Experimentally, ScN (Fm-3m) has a volume of 11.39 Å³/atom (diffraction). At the GGA-PBEsol level, rock-salt ScN (Fm-3m) shows an average volume per atom of 11.1 Å³ per atom.

At the EAM (force field) level, the W-Mo compound W3Mo (Cmmm) shows an average volume per atom of 15.8 Å³ per atom.

Experiment gives BiVO4 (Pbcn) a volume of 13.51 Å³/atom (diffraction). According to PET-MAD-S 1.6 (machine-learned potential), tetragonal scheelite BiVO4 (I4_1/a) has an average volume per atom of 12.7 Å³ per atom.

According to SCAN, C2 Si1 Sn1 (P-4m2) has an average volume per atom of 12.9 Å³ per atom.

According to GGA-PBE, lithium copper germanide (Li2CuGe) (F-43m) has an average volume per atom of 13.2 Å³ per atom.

At the PET-OMat-S+D3(BJ) (machine-learned potential) level, lanthanum lutetium nitride (LaLu3N4) (Pm-3m) shows an average volume per atom of 14.5 Å³ per atom.

At the GGA-PBEsol level, the W-Pt-Ni compound WPtNi (Imm2) shows an average volume per atom of 13.6 Å³ per atom.

Measurements on HfO2 (P21/c) find a volume of 11.53 Å³/atom (diffraction). At the LDA level, t-HfO2 shows an average volume per atom of 10.5 Å³ per atom.